r2SCAN meta-GGA run on orthorhombic Al8MoTi3 (Amm2, #38) finished: N(E) within ~0.4 eV of EF = 0.494 states/eV per atom
DFT (PBE) run on CrNbC2 (P-6m2) finished: N(E) within ~0.2 eV of EF = 0.584 states/eV per atom, avg. Fermi velocity vF = 2.973 10⁵ m/s
PBE+D3(BJ) run on Ta2Mo2S5Se3 (Pm), +4.5% shear strain between [100] and [010] finished: average nearest-neighbor distance = 2.443 Å, shortest center-to-vertex distance in the Ta coordination polyhedron = 2.417 Å, distance from Ta to its farthest first-shell neighbor = 2.595 Å
Tersoff (force field) run on monoclinic Si (C2/m, #12), +3.6% uniaxial strain along [100], other dimensions held (remark: without LO-TO splitting) finished: highest phonon wavenumber at q = 0 (without LO–TO splitting) = 592 cm-1; vs observed: unstrained Si (diamond cubic, Fd-3m): highest zone-centre phonon 520 cm⁻¹ (single crystal, micro-Raman)
DFT (PBE) run on alpha-Si3N4 (P31c, #159), +2% biaxial strain in the (0001) plane, other dimensions held finished: average nearest-neighbor distance = 1.759 Å, shortest center-to-vertex distance in the N coordination polyhedron = 1.752 Å, distance from N to its farthest first-shell neighbor = 1.779 Å
vdW-DF-cx run on tetragonal HfSiTe (P4/nmm, #129) finished: lowest zone-centre optic mode frequency (negative when imaginary) = 70.25 cm-1
DFT (PBE) run on SnSi4Ge5 (R3m), +2% biaxial strain in the (11-20) plane finished: strain energy per atom = 7.896 meV per atom, average of the two in-plane principal stresses (tension taken as positive) = 2.652 GPa
DFT (PBEsol) run on CO2 (P6222) finished: formation energy = -0.7 eV atom⁻¹
SevenNet-l3i5 (machine-learned potential) run on Sr5Ag4Al (P4/mmm) (remark: without LO-TO splitting) finished: highest phonon wavenumber at q = 0 (without LO–TO splitting) = 135 cm-1
DFT-LDA run on trigonal InNiCo (P3m1, #156), +2% biaxial strain in the (0001) plane finished: N(E) within ~0.2 eV of EF = 1.183 states/eV per atom, spin polarisation near the Fermi level = -49.93 %, maximum spin magnetic moment on a single atom = 1.023 μB
MACE-MPA-0 (machine-learned potential) run on GeSi3 (P-4m2) finished: cell volume per atom = 21 Å^3/atom
Buckingham (force field) run on trigonal TiO2 (P3221, #154) finished: lowest zone-centre optic mode frequency (negative when imaginary) = 55.50 cm-1
LDA (VWN) run on trigonal SnSi2CGe2 (P3m1, #156), at 2 GPa finished: calculated band gap Eg = 0.0 eV
DFT (PBE) run on SnSi3O8 (C2/m) finished: average electron effective mass = 0.35 mₑ
DFT (PBEsol) run on quartz (SiO2) (P3221, #154), +2.4% biaxial strain in the (0001) plane finished: strain perpendicular to the (0001) plane = -0.319 %
PBE+D3(BJ) run on trigonal ordered Hf0.25Zr0.75Se2 (P-3m1, #164) finished: cell volume per atom = 24 Å^3/atom